Within r²SCAN, 237Np Mössbauer spectroscopy of Np3O8 (Cmmm, no. 65) is found to have an average isomer shift relative to NpAl2 of -42 mm/s.
C9H14Br5Cu2N (P-1, no. 2) was studied in r2SCAN+rVV10, where its effective hole mass 2° away from the [1−1−1] direction equals 2.4 m_0.
BaNi2Cu (R-3m, no. 166) was studied in r²SCAN, where its ΔH_f equals 0.0 eV/atom.
Within r²SCAN, Sr4Zn2AlSi5 (P-6m2, no. 187) is found to have a compression modulus of 54 GPa.
ScAuGe (P63mc, no. 186) was studied in r²SCAN, where its absolute value of eQV_zz/h at the germanium nucleus equals 27.7 MHz and its highest zero-field quadrupole resonance frequency of the Ge nuclei equals 4.61 MHz.
Rh4Si3Sb (Pm) was studied in r²SCAN, where its 4d orbital population per Rh atom (occupied states) equals 8.4, its occupied Rh 4d band centre relative to E_F equals -3.00 eV, its 3p orbital population per Si atom (occupied states) equals 2.6, its occupied Si 3p band centre relative to E_F equals -3.89 eV, its 5s orbital population per Sb atom (occupied states) equals 1.5 and its occupied Sb 5s band centre relative to E_F equals -10.30 eV.
Within r²SCAN, Ba2MnN3 (Cmce, no. 64) is found to have a Néel point of 57 K, a magnetic ordering temperature in the mean-field approximation of 194 K, a paramagnetic Curie–Weiss temperature of -229 K, a magnon bandwidth of 53 meV, a speed of the fastest magnons of 23 km/s and a smallest spin wave velocity of 7.8 km/s.
Within r²SCAN, PrZn3 (Pnma) is found to have a ΔH_f of -0.4 eV/atom.
Within r²SCAN, Sr2Pt3O8 (C2/m, no. 12) is found to have a bulk/shear modulus ratio of 3.07, a speed of sound (longitudinal) of 4.72 km/s, a transverse speed of sound of 2.25 km/s, a Debye velocity of 2.53 km/s, a Debye temperature (Θ_D) of 312 K and an amorphous limit of the lattice thermal conductivity of 0.88 W/mK.
Within r2SCAN+rVV10, LiTlTeSe3 (Cmcm, no. 63) is found to have a PDOS(E_F) of thallium 6s orbitals per eV per atom of Tl of 0.018, a PDOS(E_F) of thallium 6p orbitals per eV per atom of Tl of 0.011, a PDOS(E_F) of tellurium 5s orbitals per eV per atom of Te of 0.072, a PDOS(E_F) of tellurium 5p orbitals per eV per atom of Te of 0.11 and a PDOS(E_F) of selenium 4p orbitals per eV per atom of Se of 0.20.
CaTeO3 (P21/c, no. 14) was studied in r²SCAN, where its m*_DOS (electrons) equals 3.0 m_0, its electron effective density of states (Nc) at 300 K equals 1.3e+20 cm^-3, its energy separation between the two lowest conduction bands equals 0.00 eV, its m_h equals 5.3 m_0, its effective hole mass for density of states calculations equals 4.3 m_0 and its 300 K effective density of valence-band states N_V equals 2.2e+20 cm^-3.
La12Ni6Te (Im-3, no. 204) was studied in r²SCAN, where its PDOS(E_F) of lanthanum 5d orbitals per eV per atom of La equals 1.35, its PDOS(E_F) of lanthanum 4f orbitals per eV per atom of La equals 0.13, its PDOS(E_F) of nickel 3d orbitals per eV per atom of Ni equals 0.29, its PDOS(E_F) of tellurium 5s orbitals per eV per atom of Te equals 0.077 and its PDOS(E_F) of tellurium 5p orbitals per eV per atom of Te equals 0.26.
Within r²SCAN, NiIr4ZnGa2 (P4/mmm, no. 123) is found to have a total magnetic moment per atom of 0.3 μB/atom.
Within r2SCAN+rVV10, Ag3IrBr7 (Cm, no. 8) is found to have a magnetisation μ_0M of 0.036 T and a spin polarization P at the Fermi energy of -10 %.
BaAu2GeTe2S2 (C2) was studied in r2SCAN+rVV10, where its elastic modulus c46 equals -3.7 GPa.
Within HSE, ilmenite-type ZnSnO3 is found to have a theoretical E_gap of 3.4 eV. In the lab, ZnSnO3 (R-3) shows an optical gap of 3.7 eV (at an unstated temperature, by optical absorption).
Within r²SCAN, Ni4IrZn5 (P4/mmm, no. 123) is found to have a V/N of 12 Å^3/atom.
Within r²SCAN, ZrCoGa (P-62m, no. 189) is found to have a PDOS(E_F) of zirconium 4d orbitals per eV per atom of Zr of 0.63, a PDOS(E_F) of cobalt 3d orbitals per eV per atom of Co of 0.61, a PDOS(E_F) of gallium 4s orbitals per eV per atom of Ga of 0.014 and a PDOS(E_F) of gallium 4p orbitals per eV per atom of Ga of 0.40.
MnV3S8 (P63mc, no. 186) was studied in r²SCAN, where its bulk/shear modulus ratio equals 1.57, its speed of sound (longitudinal) equals 5.54 km/s, its transverse speed of sound equals 3.25 km/s, its Debye velocity equals 3.61 km/s, its Debye temperature (Θ_D) equals 408 K and its amorphous limit of the lattice thermal conductivity equals 0.97 W/mK.
Within HSE, BaSrSiO4 (P212121, no. 19) is found to have a theoretical E_gap of 6.6 eV.
La4ZnGa2 (R-3m) was studied in r²SCAN, where its shear elastic modulus equals 16.3 GPa, its Young's modulus equals 43.5 GPa, its Poisson's ratio σ equals 0.33, its crystallographic density D_x equals 6.14 g/cc, its bulk modulus B equals 43.3 GPa and its universal anisotropy index A^U equals 0.69.
ordered Ti2Hg0.5Cd0.5N (P-6m2, no. 187) was studied in r²SCAN, where its PDOS(E_F) of titanium 3d orbitals per eV per atom of Ti equals 0.79, its PDOS(E_F) of mercury 5d orbitals per eV per atom of Hg equals 0.030, its PDOS(E_F) of cadmium 4d orbitals per eV per atom of Cd equals 0.015 and its PDOS(E_F) of nitrogen 2p orbitals per eV per atom of N equals 0.044.
121Sb Mössbauer spectroscopy of Mg4NiSb (Immm, no. 71) was studied in r²SCAN, where its isomer shift (IS) at the Sb site relative to InSb equals -0.52 mm/s, its electric quadrupole interaction parameter eQV_zz for antimony equals -5.58 mm/s, its EFG tensor eigenvalue V_zz for Sb equals 12.7 ×10²¹ V/m² and its η_Q(Sb) equals 0.51.
Li2NpCl6 (P42/mnm, no. 136) was studied in r²SCAN, where its VB1–VB2 splitting in the spin channel of the VBM equals 0.00 eV.